| formula | space group | system | theory | remark | result | measured |
|---|---|---|---|---|---|---|
| ordered Ga$_{0.5}$Al$_{0.5}$Sb | No. 115 | - | HSE06@PBE | - | calculated E$_g$ 0.87 eV | - |
| NbO$_4$Ru | No. 65 | - | DFT-PBE | - | V/N 11.4 Å³ per atom | - |
| GaN$_2$Y | No. 166 | - | DFT-PBEsol | - | lowest ω$_{opt}$(Γ) (< 0 if imaginary) 90.51 cm⁻¹; direction-averaged optical dielectric constant 9.047; n$_{avg}$ (long-wavelength limit, mean over directions) 3.008 | - |
| 2H-AsIn | - | - | DFT-PBE | without LO-TO splitting | highest optical phonon frequency at Γ 203 cm⁻¹ | AsIn (P63mc): highest zone-centre phonon 217.2 cm⁻¹ (nanostructure, 78 K, Raman scattering) |
| PtSbSr | No. 187 | cell parameters taken from BaPtSb | DFT-PBEsol | doubtful: the k-mesh, or the interpolation on it, may be too coarse | density of states within about 0.2 eV of the Fermi energy 0.533 states/eV per atom; average Fermi velocity 5.577 10⁵ m/s | - |
| As$_2$B$_3$GaN$_2$ | No. 25 | - | rVV10 | - | lattice parameter a 3.177 Å; cell length b 6.692 Å; unit-cell parameter c 5.529 Å; mass density 3.955 g/cc; mean nearest-neighbour distance 1.644 Å | - |
| CdSeSn$_2$Te$_2$ | No. 156 | - | DFT-PBEsol | - | V/N 28.1 Å³ per atom | - |
| ordered Si$_{0.5}$Ge$_{2.5}$Sb$_4$ | No. 6 | - | MACE-MPA-0 (machine-learned potential) | without LO-TO splitting | highest optical phonon frequency at Γ 294 cm⁻¹ | - |
| PdNi3Sn4 | Pm | +3% biaxial strain in the (100) plane | DFT (LDA) | doubtful | E$_{strain}$ 7.719 meV atom⁻¹ | - |
| MgO$_6$Sn$_5$ | No. 99 | +1.2% (001) biaxial strain | PBE+D3(BJ) | - | V/N 17.5 Å³ per atom | - |
| ScInN2 | R-3m | - | DFT-r2SCAN | - | harmonic average of the effective mass of holes over crystal directions 0.426 m_0; Voigt–Reuss–Hill shear modulus 126.2 GPa; isotropic Young's modulus in the Voigt–Reuss–Hill (VRH) scheme 312.8 GPa; elastic stiffness constant C$_{11}$ 394.9 GPa; elastic stiffness constant C$_{12}$ 113.1 GPa | - |
| cubic F$_6$Mo | - | - | r2SCAN+rVV10 | doubtful | harmonic average of the effective mass of holes over crystal directions 7.641 m_0 | - |
| SnGe | F-43m | - | DFT-PBE | doubtful | density of states within about 0.2 eV of the Fermi energy 0.038 states/eV per atom | - |
| CdF$_2$ | No. 136 | under an applied pressure of 2.5 GPa | DFT-PBEsol | - | V/N 14.9 Å³ per atom | CdF2 (Fm-3m) at ambient pressure: volume 13.03 Å³/atom (diffraction) |
| zincblende CSn | No. 216 | +0.8% uniaxial deformation along [110] | DFT-PBEsol | - | V/N 16.0 Å³ per atom | - |
| GeO$_6$Zr$_2$ | No. 5 | - | HSE06@PBE | - | calculated lowest direct bandgap 6.252 eV | - |